GGA-PBEsol gives a (001) film of TiO2 (about 14 Å thick, with Se for the outermost O) a calculated minimum direct band gap of 1.897 eV. r²SCAN predicts that cubic LiPd2Sb (Fm-3m, cubic) has a DOS within ~0.4 eV of E_F of 0.415 states/eV per atom. HSE06 predicts that trigonal GaAl2P2As (P3m1, trigonal) has a calculated width of the largest electronic gap close to E_F of 2.142 eV and a calculated highest occupied to lowest unoccupied eigenvalue gap of 2.142 eV. GGA-PBEsol predicts that the (11-20) rhombohedral TiBi2AlO6 surface (R-3, rhombohedral) (d_slab = 11.1 Å) has a γ_surf of 0.5 J m-2. HSE06 predicts that a sheet of CuI (P3m1) (2 layers) has an electron affinity χ of 2.5 eV. Measurements on CuI (F-43m) find an electron affinity of 3 eV. GGA-PBEsol gives the (101) tetragonal ZrOS surface (d_slab = 9.3 Å) an IP of 5.3 eV. HSE06 predicts that the (100) surface of Ga4AlPAs4 (I-4m2) (6.0 Å film) has a calculated minimum direct band gap of 1.335 eV. GGA-PBEsol predicts that B substituting for Si (site 4 of 5) in SnSi13 (R3) (1 in 26) has a calculated width of the largest electronic gap close to E_F of 0.288 eV and a calculated highest occupied to lowest unoccupied eigenvalue gap of 0.000 eV. r2SCAN+rVV10 gives orthorhombic LiBiCl2Br2 (Cmmm, orthorhombic) a volume per atom of 28 A^3/atom. GGA-PBEsol predicts that the (11-20) hexagonal K2Be2AsP surface (P-6m2, hexagonal) (d_slab = 5.7 Å) has an average nearest-neighbor distance ⟨d_NN⟩ of 2.419 Å, a slab thickness between the outermost nuclei of 4.615 Å and a minimum nearest-neighbour distance of 1.979 Å. WC gives Hf replacing Nb (Hf_Nb) in tetragonal ordered Ta0.5Nb0.5C (P4/mmm, tetragonal) (on 1 of 8 sublattice sites) a DOS within ~0.4 eV of E_F of 0.343 states/eV per atom. SevenNet-0 (machine-learned potential) predicts that a neutral Pt interstitial (Pt_i) in trigonal ordered PtS1.5Te0.5 (P3m1, trigonal) (supercell size: 24 atoms, reference: pure elements) (remark: doubtful: it includes the strain energy of another functional's geometry) has a defect formation energy of 1.6 eV. GGA-PBE gives monoclinic InScGa2Al2N6 (Cm, monoclinic) an avg. distance from Ga to its 4 NNs of 1.983 Å and an avg. distance from Sc to its 4 NNs of 2.094 Å. GGA-PBEsol gives BaPbLaPO6 (F-43m) a volume per atom of 13 A^3/atom. PET-OMat-S+D3(BJ) (machine-learned potential) gives In2Ga2Al2Sb5As (Pm) a formation enthalpy of -0.1 eV atom⁻¹. PBE+D3(BJ) predicts that W4MoS10 (Cm) has a volume per atom of 17 A^3/atom. revPBE gives MnCoNi6 (P4/mmm) a magnetic moment per atom of 1.1 μB per atom. GGA-PBEsol predicts that the (11-20) surface of wurtzite GaAs (P63mc) (12.0 Å film) has an electron affinity χ of 3.9 eV. In experiments on GaAs (zincblende, F-43m), the electron affinity is 4.05 eV (298 K). GGA-PBEsol gives a neutral Mo vacancy (V_Mo) in trigonal TiMoN2 (P-3m1, trigonal) (supercell size: 36 atoms, reference: pure elements) a defect formation energy of 2.7 eV. GGA-PBE gives the (010) monoclinic NiAgCu4 surface (Cm, monoclinic) (d_slab = 3.7 Å) an average nearest-neighbor distance ⟨d_NN⟩ of 2.486 Å, a slab thickness between the outermost nuclei of 2.452 Å and a minimum nearest-neighbour distance of 2.424 Å. optB88-vdW gives a sheet of Janus SnSSe (P3m1) (1 layer) (remark: doubtful) an electron affinity χ of 5.7 eV. HSE06 predicts that the (11-20) trigonal ScInAl2N4 surface (P3m1, trigonal) (d_slab = 8.3 Å) has an electron affinity χ of 2.9 eV. GGA-PBEsol gives a neutral Ti vacancy (V_Ti) in monoclinic ordered TiSi0.5Ge0.5 (C2/m, monoclinic) (cell size N_atoms = 28) a DOS within ~0.4 eV of E_F of 0.669 states/eV per atom. GGA-PBEsol predicts that a two-dimensional crystal of ordered GeS0.5Se0.5 (in-plane strain ε_xx = ε_yy = -1.2%) has a calculated width of the largest electronic gap close to E_F of 1.181 eV and a calculated highest occupied to lowest unoccupied eigenvalue gap of 1.181 eV. MACE-MPA-0 (machine-learned potential) predicts that the (001) surface of rock-salt SnSe (Fm-3m) (6.0 Å film) has a γ_surf of 0.1 J m-2. GGA-PBE gives a (110)-oriented film of Al2Cu (~12 Å thick, outermost Al replaced by Sn) a DOS within ~0.2 eV of E_F of 0.315 states/eV per atom. PBE+D3(BJ) predicts that Sb2Se3 (Pnma) has a volume per atom of 26 A^3/atom. When it is measured, the volume is 26.92 Å³/atom (diffraction). GGA-PBE gives the (010) monoclinic CoAs2 surface (P21/c, monoclinic) (d_slab = 8.7 Å) a calculated band-gap energy of 0.0 eV. In the lab, bulk CoAs2 (P21/c) shows a band gap of 0.35 eV (thermal gap, approximate). GGA-PBE predicts that AgInTe2 (R3m) has a DOS within ~0.4 eV of E_F of 0.221 states/eV per atom. GGA-PBEsol predicts that monoclinic B2PN (Cm, monoclinic) has a hole conductivity effective mass (directional harmonic mean) of 0.478 m_e, a Voigt–Reuss–Hill shear modulus of 218.8 GPa, a Young's modulus (Voigt–Reuss–Hill average) of 502.4 GPa, a max. Γ phonon freq. (computed cell) of 1033 cm-1, a ΔH_mix relative to BN (P63mc) and BP (P63mc) of 388.6 meV/atom and a ν_VRH of 0.148. LDA gives C replacing As (C_As) in trigonal InAlPAs (P3m1, trigonal) (on 1 of 9 sublattice sites) (remark: doubtful: it includes the strain energy of another functional's geometry) a ΔE_sub of 2.3 eV. GGA-PBE gives a neutral Cd-on-Te antisite in CdHgSTe (P3m1) (under +0.8% of biaxial strain in the (0001) plane (on the ordered crystal's own axes), 36-atom cell, from the pure elements) (remark: doubtful: it includes the strain energy of another functional's geometry) a defect formation energy of 2.0 eV.